DFT results

When the (11-20) surface of Sn2Ge3SeTe4 [R3m] (8.7 Å film) is calculated with r²SCAN+rVV10 (remark: doubtful: it includes the strain energy of another functional's geometry), the surface formation energy is 0.39 J/m2. We ran WC on silicon at the phosphorus position in CrLaP2O8 [P-3] (1 out of 6) and found that its net spin magnetization integrated over the cell is 8 μB and its largest local spin magnetic moment μ_spin is 2.478 μB. We ran r²SCAN+rVV10 on iron at the platinum position in 1T-PtSe2 (1 out of 9) and found that its N(E) within ~0.4 eV of E_F is 0.212 states/eV per atom, its spin polarization near E_F is -22.03 %, its net spin magnetization integrated over the cell is 0.967 μB and its largest local spin magnetic moment μ_spin is 1.240 μB. We ran GAM on boron at the carbon position (next to 3 Hf and 3 Zr) in ordered Hf1.5Zr0.5CN [R3m] (1 out of 8) and found that its substitution energy E_sub is 0.26 eV. When Ti6Co7 [R-3m] is calculated with r2SCAN (remark: doubtful), the theoretical band gap E_g is 0.00 eV. When the (110) surface of RhNi4Al5 [P4/mmm] (4.1 Å film) is calculated with PBEsol, the surface formation energy is 1.92 J/m2. When romarchite (SnO) is calculated with rev-vdW-DF2, the V/N is 17.9 Å³ per atom. Experiment gives it a volume of 17.46 Å³/atom (diffraction). When the CrTa2 (001) surface [I4/mmm] (thickness t = 4.8 Å) is calculated with r²SCAN+rVV10 (remark: doubtful), the work function φ is 3.85 eV. When ZnIrCa4 [C2/c] is calculated with r2SCAN, the N(E) within ~0.4 eV of E_F is 0.561 states/eV per atom. When Mg2Mo4Ni5Rh [I4/mmm] is calculated with PBEsol, the N(E) within ~0.4 eV of E_F is 0.753 states/eV per atom and the ΔE_mix vs. P4/mmm MgMo2Rh3 and P4/mmm MgMo2Ni3 is 7.955 meV atom⁻¹. We ran PBEsol on BiZrHf [I4mm] and found that its C13 is 65.89 GPa, its C33 is 190.8 GPa, its C44 is 67.18 GPa, its VRH Poisson's ratio is 0.277, its longitudinal wave speed c_L in a polycrystal is 3.968 km s⁻¹ and its transverse elastic wave velocity in the polycrystal is 2.203 km s⁻¹. We ran r2SCAN on the neutral hafnium vacancy in Al2Cu4HfCa [P-6m2] (32 atoms/cell) and found that its N(E) within ~0.4 eV of E_F is 0.416 states/eV per atom. We ran HSE06 on the Hf2Si (10-10) surface [P-62m] (thickness t = 12.5 Å) and found that its theoretical band gap E_g is 0.00 eV. When the (11-20) surface of YScCS [P63mc] (7.1 Å film) is calculated with PBEsol, the theoretical smallest direct gap is 0.951 eV. We ran PBEsol on a neutral S vacancy (site 8 of 8) in Cd7HgS8 [P3m1] (48-atom cell, from the pure elements) and found that its E_form is 2.12 eV. We ran HSE06+D3 on a sheet of Te2O3F2 [P-1] (2 layers) and found that its ionization potential (IP) is 8.12 eV.